First-principles data

Within HSE06, orthorhombic Hf2Ti2Hg2AlGa (space group Pmm2) is found to have a mean atomic volume of 18.3 Å³/atom.
orthorhombic Cd3SeTe2 (space group Immm) was studied in AM05, where its E_f equals -0.33 eV/atom.
Within HISS, orthorhombic Li3NpS4 (space group Pmmm) is found to have a near-Fermi-level density of states (DOS, window half-width ≈ 0.4 eV) of 0.146 states/eV per atom, a spin polarization near EF of 99.95 % and a highest spin magnetic moment among all atomic sites of 2.728 μ_B.
Within PBEsol, AgCuCl6 (space group P312) is found to have an E_f of -0.24 eV/atom.
monoclinic RhCu11 (space group C2/m) was studied in BLYP, where its E_f equals 0.00 eV/atom.
trigonal HfZr3S6Se2 (space group P3m1) was studied in TM, where its strong-absorption onset (α = 10 μm⁻¹) equals 1.551 eV, its reflectance (589 nm) equals 33.88 %, its optical constant n at 589 nm equals 3.466, its extinction coefficient k at 589 nm equals 1.013, its optical constant n at 193 nm equals 1.945 and its extinction coefficient k at 193 nm equals 2.010.
CsMnI3 (space group Pm-3m) was studied in GAM, where its net magnetic moment μ equals 0.00 μ_B/atom.
Nb2Pd3Ag (space group P4mm) was studied in rMS-RPBEl, where its mean atomic volume equals 16.1 Å³/atom.
Within PET-OMAD-S (machine-learned potential), tetragonal ordered ScTe0.5S0.5 (space group P4/mmm) is found to have a mean atomic volume of 21.0 Å³/atom.
monoclinic AgAlSe2O8 (space group C2/m) (at 4 GPa) was studied in sX-LDA, where its theoretical electronic band gap equals 4.52 eV.
MnI3 (space group P63/mcm) (spins 90° spiral) was studied in HSE06, where its net magnetic moment μ equals 0.00 μ_B/atom.
Within PBEsol, tetragonal Zr2VSb (space group P4/mmm) is found to have a near-Fermi-level density of states (DOS, window half-width ≈ 0.2 eV) of 0.760 states/eV per atom and a mean Fermi velocity ⟨vF⟩ of 3.113 10⁵ m/s.
Within HSE06, monoclinic Al2S3 (space group Cm) is found to have a theoretical Eg (direct) of 2.858 eV. Measurements on Al2S3 (α, P61) find a band gap of 4.1 eV (300 K).
Within mBEEF, ZnWO4 (space group C2) (remark: doubtful: it includes the strain energy of another functional's geometry) is found to have an E − E(P2/c ordering) of 139.4 meV atom⁻¹.
tetragonal NaZn2AlSe4 (space group I-42m) was studied in WC (remark: doubtful: it includes the strain energy of another functional's geometry), where its E_f equals -0.79 eV/atom.
Within HSE06, Co2Ag2Ir3 (space group Cm) (-1.6% biaxial strain in the (001) plane) (remark: doubtful: the cell isn't fully relaxed) is found to have a mean atomic volume of 14.6 Å³/atom.
Within OFR2, orthorhombic W2IrRh3Al2 (space group Fmm2) is found to have a near-Fermi-level density of states (DOS, window half-width ≈ 0.4 eV) of 0.346 states/eV per atom.
Within PBEsol, orthorhombic LaWO4 (space group Cmmm) (remark: without LO-TO splitting) is found to have an ω_max(Γ) of 790 cm-1.
Ni5PdIn2 (space group I4/mmm) was studied in HSE06 (remark: doubtful), where its C44 equals 40.04 GPa, its Poisson's ratio from the Hill-averaged bulk and shear moduli equals 0.376, its isotropic aggregate VP equals 4.456 km s⁻¹, its transverse sound velocity vt of the polycrystalline aggregate equals 1.984 km s⁻¹ and its Debye temperature ΘD from the average sound velocity equals 279.1 K.
Within PET-OMAD-S (machine-learned potential), orthorhombic Al5Sc3 (space group Cmmm) is found to have a polycrystalline shear modulus in the Voigt-Reuss-Hill approximation of 51.69 GPa, a polycrystalline Young's modulus (Hill) of 122.8 GPa, a Poisson's ratio from the Hill-averaged bulk and shear moduli of 0.188, an isotropic aggregate VP of 6.577 km s⁻¹, a transverse sound velocity vt of the polycrystalline aggregate of 4.077 km s⁻¹ and a Debye temperature ΘD from the average sound velocity of 510.6 K.
Mn2CuAl5 (space group Amm2) was studied in AM05, where its near-Fermi-level density of states (DOS, window half-width ≈ 0.4 eV) equals 0.483 states/eV per atom, its spin polarization near EF equals -15.05 % and its highest spin magnetic moment among all atomic sites equals 2.264 μ_B.
rhombohedral CoAgAu5 (space group R3m) (spins ferromagnetic) was studied in r2SCAN, where its net magnetic moment μ equals 0.28 μ_B/atom.
Within r2SCAN+rVV10, hexagonal ordered W0.5Mo0.5S2 (space group P-6m2) is found to have a theoretical electronic band gap of 1.02 eV. As measured, W0.5Mo0.5S2 (alloy, P63/mmc) has a band gap of 1.4 eV (photoluminescence at ambient conditions).
Within PET-OMat-S (machine-learned potential), orthorhombic W2V2CN3 (space group Cmmm) is found to have an E_f of -0.39 eV/atom.
cubic Mg4La4CdAg3In4 (space group P-43m) was studied in r2SCAN+SOC, where its mean atomic volume equals 25.2 Å³/atom.
orthorhombic LaTaN2O (space group Fmmm) (+1.5% biaxial strain in the (001) plane) was studied in PBEsol, where its hole effective mass (harmonic mean over directions) equals 0.300 m₀, its energy relative to the unstrained structure equals 7.244 meV atom⁻¹ and its average in-plane stress (tensile positive) equals 6.046 GPa.
Within PBEsol, Y3Rh2Au (space group P4/mmm) (remark: without LO-TO splitting) is found to have an ω_max(Γ) of 192 cm-1.
tetragonal BaTiP2 (space group P4/nmm) was studied in PET-OMat-S (machine-learned potential), where its E_f equals -1.06 eV/atom.
Within GLLB-SC, orthorhombic Na2SiSe3 (space group Cmc2_1) (+1% biaxial strain in the (001) plane) is found to have a theoretical electronic band gap of 4.30 eV.
Ba3Lu2Se6 (space group I4/mmm) was studied in TASK, where its hole effective mass (harmonic mean over directions) equals 0.572 m₀.
orthorhombic ordered Sn0.5Ge0.5O2 (space group Cmmm) was studied in mBJ, where its theoretical Eg (direct) equals 2.963 eV.
Within r2SCAN, monoclinic IrNiCu3Al5 (space group Cm) (+1.5% shear strain between [100] and [010]) is found to have a near-Fermi-level density of states (DOS, window half-width ≈ 0.2 eV) of 0.298 states/eV per atom, an energy relative to the unstrained structure of 0.795 meV atom⁻¹ and a shear stress τ of 1.245 GPa.